YCo9Al2 (P4/mbm) | r2SCAN | cell volume per atom: 13 Å3/atom
C16H15NO2S (P-1, no. 2) | r2SCAN+rVV10 | cell volume per atom: 9 Å3/atom
SrAu12 (I4/mmm, no. 139) | r2SCAN | cell volume per atom: 19 Å3/atom
Li2Sb(CO3)(PO4) (P2_1/m, no. 11) | r2SCAN | cell volume per atom: 13 Å3/atom
CsSnSeS2 (P-1) | r2SCAN+rVV10 | cell volume per atom: 31 Å3/atom
KAs2Se4 (P-1, no. 2) | r2SCAN+rVV10 | cell volume per atom: 27 Å3/atom
TaVWMo3 (P2_1/m, no. 11) | r2SCAN | cell volume per atom: 16 Å3/atom
C17H15BrO3 (P-1, no. 2) | r2SCAN+rVV10 | cell volume per atom: 10 Å3/atom
Ca8AgSn2 (C2/m, no. 12) | r2SCAN | cell volume per atom: 33 Å3/atom
Li5La5Si4N12 (P-4b2) | r2SCAN | cell volume per atom: 13 Å3/atom
cesium hexabromotungstate(V) (C2/c, no. 15) | r2SCAN+U+rVV10 | cell volume per atom: 32 Å3/atom
YGa4 (P2_1/m, no. 11) | r2SCAN | cell volume per atom: 20 Å3/atom
BaPd8P4 (I4/m, no. 87) | r2SCAN | cell volume per atom: 17 Å3/atom
Tl2ZrCl5F (I4mm, no. 107) | r2SCAN+rVV10 | cell volume per atom: 26 Å3/atom
LiGd2Ru (Fm-3m, no. 225) | r2SCAN | cell volume per atom: 21 Å3/atom
Ba2SrNb5O15 (P4/mbm) | r2SCAN | cell volume per atom: 14 Å3/atom
Zr2MoB2 (P4/mbm, no. 127) | r2SCAN | cell volume per atom: 14 Å3/atom
HfNbB4 (P6/mmm) | r2SCAN | cell volume per atom: 10 Å3/atom
C30H26N8NiO4S6 (P-1, no. 2) | r2SCAN+rVV10 | cell volume per atom: 11 Å3/atom
ZrTa2Ru (Immm) | r2SCAN | cell volume per atom: 18 Å3/atom
K2LiRuF6 (I4/mmm) | r2SCAN | cell volume per atom: 13 Å3/atom
Pd6Cu3In (P2_1/m, no. 11) | r2SCAN | cell volume per atom: 14 Å3/atom
Zr5Ga2Se2 (Cmce, no. 64) | r2SCAN | cell volume per atom: 20 Å3/atom
CrTa3S6 (P6_322, no. 182) | r2SCAN | cell volume per atom: 18 Å3/atom
LiIr(SO4)2 (C2/m, no. 12) | r2SCAN | cell volume per atom: 11 Å3/atom
C16H14N3O4Re (P21) | r2SCAN+rVV10 | cell volume per atom: 11 Å3/atom
AlRh2O6 (P4_2/mnm, no. 136) | r2SCAN | cell volume per atom: 10 Å3/atom
PtCu2AuZn4 (Pmm2, no. 25) | r2SCAN | cell volume per atom: 14 Å3/atom
zinc metavanadate (P-31m, no. 162) | r2SCAN | cell volume per atom: 10 Å3/atom; vs expt.: ZnV2O6 (C2): volume 11.07 Å³/atom (diffraction)
La2Pd2Pt6Sb (Amm2, no. 38) | r2SCAN | cell volume per atom: 20 Å3/atom
LiTlMnI4 (I-4, no. 82) | r2SCAN+U+rVV10 | cell volume per atom: 38 Å3/atom
La4YCu5 (P4/mmm) | r2SCAN | cell volume per atom: 24 Å3/atom